Simulation summary

We ran GGA-PBEsol on white tin (tin) ((001) biaxial strain, ε = +1.6%) and found that its mean atomic volume is 27.3 Å^3/atom. Experiment gives unstrained Sn (I41/amd) a volume of 27.06 Å³/atom (298 K, diffraction).
We ran PET-OMAD-S (machine-learned potential) on cubic AgCu3Br4 (space group Pm-3m) and found that its mean atomic volume is 19.6 Å^3/atom.
When B11 AgZr (space group P4/nmm) (+1.2% uniaxial strain parallel to [110]) is calculated with PET-MAD-S 1.6 (machine-learned potential), the mean atomic volume is 20.2 Å^3/atom. When unstrained AgZr (P4/nmm) is measured, the volume is 19.85 Å³/atom (diffraction).
We ran GGA-PBEsol on chalcopyrite silver indium diselenide and found that its mean atomic volume is 27.3 Å^3/atom. Experiment gives it a volume of 27.00 Å³/atom (diffraction).
We ran MACE-MPA-0 (machine-learned potential) on tetragonal Al2RhRu (space group P4/mmm) and found that its mean atomic volume is 13.5 Å^3/atom.
We ran r²SCAN on AlB2-type titanium diboride (space group P6/mmm) ((0001) biaxial strain, ε = -3%) and found that its mean atomic volume is 8.1 Å^3/atom. In experiments on unstrained TiB2 (P6/mmm), the volume is 8.59 Å³/atom (diffraction).
When rhombohedral LaKTe2 (space group R-3m) is calculated with LDA, the mean atomic volume is 36.0 Å^3/atom. Measurements on it find a volume of 38.36 Å³/atom (diffraction).
We ran PET-MAD-S 1.6 (machine-learned potential) on hawleyite (cadmium sulphide) and found that its mean atomic volume is 25.4 Å^3/atom. Measurements on it find a volume of 24.81 Å³/atom (diffraction).
When CaGaSiH (space group P3m1) is calculated with GGA-PBEsol, the mean atomic volume is 16.4 Å^3/atom. In the lab, CaGaSiH (P3m1) shows a volume of 17.26 Å³/atom (diffraction).
When GeC (space group R-3m) (+2% uniaxial strain along [1-100]) is calculated with GGA-PBEsol, the mean atomic volume is 12.5 Å^3/atom.
When B1 calcium selenide ((001) biaxial strain, ε = -1%) is calculated with r2SCAN+rVV10, the mean atomic volume is 25.5 Å^3/atom.
When antifluorite lithium selenide is calculated with r2SCAN+SOC, the mean atomic volume is 17.9 Å^3/atom. When Li2Se (Fm-3m) is measured, the volume is 18.05 Å³/atom (diffraction).
When wurtzite aluminum nitride ((0001) biaxial strain, ε = +1%) is calculated with LDA, the mean atomic volume is 10.3 Å^3/atom. Measurements on unstrained AlN (P63mc) find a volume of 10.43 Å³/atom (diffraction).
We ran SevenNet-0 (machine-learned potential) on hexagonal AlMoNbC (space group P-6m2) and found that its mean atomic volume is 14.2 Å^3/atom.
We ran PET-OMAD-S (machine-learned potential) on SrLiP (space group P63/mmc) and found that its mean atomic volume is 21.5 Å^3/atom.
We ran GGA-PBEsol on Ti4Fe3Re (space group Im-3m) and found that its mean atomic volume is 13.1 Å^3/atom.
We ran PBEsol+D3(BJ) on trigonal SnAg2Au (space group P-3m1) and found that its mean atomic volume is 18.0 Å^3/atom.
When half-Heusler AlLiSi (at 5 gigapascals) is calculated with r²SCAN, the mean atomic volume is 16.1 Å^3/atom. When AlLiSi (F-43m) at ambient pressure is measured, the volume is 17.38 Å³/atom (diffraction).
We ran PET-OMAD-S (machine-learned potential) on TlSbTe2 (space group R-3m) and found that its mean atomic volume is 32.2 Å^3/atom. In the lab, it shows a volume of 32.93 Å³/atom (diffraction).
When trigonal Al3AsSb2 (space group P3m1) (+1.5% uniaxial strain parallel to [0001]) is calculated with LAK, the mean atomic volume is 28.6 Å^3/atom.
When tetragonal IrAl2Nb (space group P4/mmm) is calculated with LDA, the mean atomic volume is 14.7 Å^3/atom.
We ran GGA-PBE on LaCu2Si2 (space group I4/mmm) and found that its mean atomic volume is 17.2 Å^3/atom.
We ran GGA-PBEsol on tetragonal BeSO4 (beryllium sulphate) (space group I-4) and found that its mean atomic volume is 11.8 Å^3/atom. As measured, it has a volume of 11.59 Å³/atom (diffraction).
We ran GGA-PBE on WZ aluminum arsenide and found that its mean atomic volume is 23.6 Å^3/atom. In experiments on AlAs (F-43m), the volume is 22.67 Å³/atom (diffraction).